LDA gives WAsI (space group P-6m2) (at 2 GPa) a cell volume per atom of 20.3 Å³/atom.
PBEsol gives Ga2S2Te (space group I41md) (at 4 GPa) (remark: without LO-TO splitting) a top zone-centre optical mode of 419 cm^-1.
SevenNet-0 (machine-learned potential) gives langasite-type Ba3Ga3Si2TaO14 a cell volume per atom of 14.8 Å³/atom. In experiments on it, the volume is 14.17 Å³/atom (298 K, diffraction).
PBE gives Ba2Ni2Al (space group Fdd2, #43) a cell volume per atom of 25.0 Å³/atom.
AM05 predicts that Cu3Au-type Ni3Pt has a cell volume per atom of 11.6 Å³/atom.
PBE+U gives InVO4-III a cell volume per atom of 14.3 Å³/atom. When it is measured, the volume is 13.53 Å³/atom (diffraction).
PBEsol predicts that KScZr2O6 (space group Amm2, #38) has an electron effective mass m* of 1.48 m_0.
LDA+SOC predicts that Al2AsSb (space group P3m1, #156) has a softest optical mode frequency at q = 0 (negative if unstable) of 51.71 cm^-1.
PBEsol predicts that MnPtNi6 (space group Fm-3m) (+1.5% uniaxial strain along [001]) (remark: doubtful) has a spin polarization near the Fermi level of -47.28 %.
PBE gives In3P2As (space group I-4m2, #119) a formation energy per atom of -0.26 eV atom⁻¹.
r²SCAN+rVV10 predicts that AgCrTe2 (space group R3m, #160) (+3% isotropic strain within the (0001) plane) has a magnetic moment of 0.75 μB/atom.
LDA gives Tl3AsSe3 (space group R3m, #160) a cell volume per atom of 26.8 Å³/atom. Experimentally, Tl3AsSe3 (R3m) has a volume of 28.50 Å³/atom (diffraction).
WC predicts that PdNiB (space group Pmn2_1, #31) has an electronic density of states near the Fermi level (within about 0.2 eV) of 0.326 states/eV per atom.
PBE predicts that ZnMn2Se4 (space group Fd-3m) has a cell parameter a of 10.69 angstrom, a density of 5.347 g/cm^3 and a mean nearest-neighbour (NN) spacing of 2.510 angstrom. In experiments on ZnMn2Se4 (Fd-3m), a = 10.9 Å (spinel).
rev-vdW-DF2 predicts that HfPd4Te5Se5 (space group P3m1, #156) has a formation energy per atom of -0.39 eV atom⁻¹.
PBE+D3(BJ) gives 4H-SnS2 a cell parameter a of 3.666 angstrom, a c-axis lattice parameter of 11.64 angstrom, a density of 4.483 g/cm^3 and a mean nearest-neighbour (NN) spacing of 2.582 angstrom. In experiments on SnS2 (P63mc), a = 3.65, c = 11.8 Å (berndtite-4H). In experiments on SnS2 (hexagonal, P-3m1), the density is 4.51 g/cm³.